monoclinic Ga2Se3 by revTPSS → calculated minimum vertical gap between the valence and conduction bands 1.31 eV [observed: band gap 1.98 eV (β, 300 K, electrical)]
H3 Li1 O6 Se2 (Pc) by HSE06 → calculated minimum vertical gap between the valence and conduction bands 6.06 eV [observed: optical gap 4.9 eV (single crystal, 298 K, approximate value, optical absorption edge)]
As1 I3 (R-3), based on the r²SCAN-rVV10 crystal structure by evGW0 → calculated minimum vertical gap between the valence and conduction bands 3.33 eV
chalcostibite CuSbS2, based on the r²SCAN-rVV10 crystal structure by CAM-B3LYP → calculated minimum vertical gap between the valence and conduction bands 4.23 eV [observed: smallest direct gap 1.6 eV (300 K, optical absorption)]
As1 Cs3 (P63cm), based on the r²SCAN-rVV10 crystal structure by G0W0 from r2SCAN, plus r2SCAN's shift by spin-orbit coupling → calculated minimum vertical gap between the valence and conduction bands 0.84 eV
Rb2CO3 (P21/c) by B3LYP → calculated minimum vertical gap between the valence and conduction bands 5.07 eV
chalcopyrite CuAlS2, r2SCAN-optimized structure by r2SCAN with spin-orbit coupling → calculated minimum vertical gap between the valence and conduction bands 2.27 eV [observed: band gap 3.5 eV (chalcopyrite, 298 K)]
tetragonal BaTiO3 by optB86b-vdW → calculated minimum vertical gap between the valence and conduction bands 2.24 eV [observed: smallest direct gap 3.05 eV (tetragonal, single crystal, 298 K, from k^2 extrapolation, optical absorption edge)]
huebnerite MnWO4 by HSE06+D3 (remark: D3 may have made this false) → calculated minimum vertical gap between the valence and conduction bands 3.48 eV
monoclinic CuF2 (P21/c) by HSE06 → calculated minimum vertical gap between the valence and conduction bands 4.90 eV
pyrite-type MnSe2 (Pa-3) by revTPSS → calculated minimum vertical gap between the valence and conduction bands 0.35 eV
Cu4O3 (I41/amd), on the r2SCAN structure by HSE06 → calculated minimum vertical gap between the valence and conduction bands 2.50 eV [observed: Cu4O3 (paramelaconite, I41/amd): smallest direct gap 1.37 eV (film, 300 K, UV-Vis-NIR transmission and reflectance)]
kotoite (Mg3(BO3)2) by B3LYP → calculated minimum vertical gap between the valence and conduction bands 7.85 eV
CaMn2O4 marokite by PBE+U → calculated minimum vertical gap between the valence and conduction bands 2.20 eV
Cl5 Pb2 Rb1 (P21/c), based on the r²SCAN-rVV10 crystal structure by G0W0 from r2SCAN → calculated minimum vertical gap between the valence and conduction bands 5.78 eV [observed: band gap 4.83 eV (monoclinic)]
Cs2AgSbCl6 double perovskite (Fm-3m), on the r2SCAN+rVV10 structure by DD-r2SCANH with spin-orbit coupling → calculated minimum vertical gap between the valence and conduction bands 3.95 eV
LiZnN (F-43m), on the r2SCAN structure by HISS → calculated minimum vertical gap between the valence and conduction bands 2.67 eV [observed: band gap 1.91 eV (at an unstated temperature)]
Br1 In1 Sb2 Se4 (C2/m) by vdW-DF2 → calculated minimum vertical gap between the valence and conduction bands 1.00 eV [observed: band gap 1.35 eV (UV-vis diffuse reflectance)]
Ca1 Nb2 O6 (Pbcn), r2SCAN-optimized structure by CAM-B3LYP → calculated minimum vertical gap between the valence and conduction bands 8.63 eV
CsH2PO4 (P21/m) by PBE+D3 → calculated minimum vertical gap between the valence and conduction bands 5.41 eV
B4 Be4 Na2 O11 (P1) by BLYP → calculated minimum vertical gap between the valence and conduction bands 4.99 eV
Bi2 O6 Sr1 (P-31m) by HSE06 → calculated minimum vertical gap between the valence and conduction bands 3.05 eV
Na2 Te1 (Fm-3m), based on the r²SCAN-rVV10 crystal structure by LC-ωPBE → calculated minimum vertical gap between the valence and conduction bands 7.33 eV
Ba2YTaO6 (Fm-3m) by HSE06+D3 → calculated minimum vertical gap between the valence and conduction bands 5.05 eV [observed: band gap 4.6 eV (powder, diffuse reflectance)]